Computed values

[HSE06] magnesium aluminum gallium oxide Mg2AlGa3O8 [R-3m]: calculated E_g^dir = 5.377 eV
[HSE06] potassium lithium zinc telluride KLiZnTe2 [P3m1]: calculated E_g^dir = 1.688 eV
[HSEsol] S2Te [R-3m], +3.6% uniaxial strain along [11-20], other dimensions held: calculated E_g^dir = 0.978 eV
[DD-PBE0] vacancy-ordered double perovskite Cl6Rb2Sn [Fm-3m]: calculated E_g^dir = 5.641 eV; vs expt.: optical gap = 4.42 eV (powder, diffuse reflectance)
[DD-RSH-CAM] CaSSe3Zn3 [P3m1]: calculated E_g^dir = 3.086 eV
[PBEsol] hafnium oxide HfO2 [P42/nmc], -1.2% biaxial strain in the (001) plane: calculated E_g^dir = 4.668 eV; vs expt.: unstrained HfO2 (monoclinic, P21/c): smallest direct gap = 5.61 eV (powder, 300 K, diffuse reflectance)
[DSH] tin iodide SnI2 [R-3m]: calculated E_g^dir = 2.666 eV; vs expt.: SnI2 (layered 2H-PbI2 type (1T) monolayer, P-3m1): band gap = 2.9 eV (monolayer, film, scanning tunnelling spectroscopy)
[WC] Cl6LiRb2Sb [Fm-3m]: calculated E_g^dir = 3.260 eV
[r2SCAN+rVV10] radium aluminum indium telluride RaAlInTe4 [I222], -2.4% uniaxial strain along [100]: calculated E_g^dir = 1.777 eV
[PBEsol+U] Au3SSe3V [R3m], on the lattice of Ag3VSSe3 (remark: doubtful: the gap is so narrow that the bands may be crossed or inverted): calculated E_g^dir = 0.901 eV
[HSE06] zirconium ruthenium iodide ZrRuI6 [P31m]: calculated E_g^dir = 2.443 eV
[HSE06] CsH2K4RbTe2 [I4/mmm], -1.5% uniaxial strain along [110]: calculated E_g^dir = 3.180 eV
[r²SCAN] As2Ga2InP [Cm]: calculated E_g^dir = 0.829 eV
[revPBE0] hafnium zirconium rhodium arsenide HfZrRh2As2 [P-4m2]: calculated E_g^dir = 2.144 eV
[HSE06] MgZn2Se3 [Cmc21], on the lattice of MgZn2S3: calculated E_g^dir = 3.622 eV
[HSE06] cesium magnesium cadmium arsenide CsMg2Cd2As3 [Pmmm]: calculated E_g^dir = 1.346 eV
[SCAN+rVV10] PtSSe3Zr [P3m1], +1.5% biaxial strain in the (0001) plane: calculated E_g^dir = 0.818 eV
[r2SCAN+D3(BJ)] strontium bismuth oxide SrBi2O4 [R-3m], +4.5% uniaxial strain along [11-20] (remark: doubtful: this method may have relaxed the cell to another structure than the given one): calculated E_g^dir = 2.827 eV
[GAM] Ba2LaO6Sb [R-3]: calculated E_g^dir = 3.786 eV
[DD-RSH-CAM] CsYSSe [R3m], on the lattice of CsScSSe: calculated E_g^dir = 3.630 eV
[HLE16] CsF6I [R-3]: calculated E_g^dir = 4.481 eV
[TASK] mercury fluoride HgF2 [Pnma], +2% uniaxial strain along [100]: calculated E_g^dir = 2.208 eV
[revTPSS] indium gallium aluminum nitride InGaAl2N4 [C2/m], at 7.5 GPa: calculated E_g^dir = 2.565 eV
[GW (G₀W₀@HSE06)] CsCl-type SrTe [Pm-3m]: calculated E_g^dir = 1.596 eV; vs expt.: SrTe (Fm-3m): smallest direct gap = 3.6 eV (optical spectroscopy)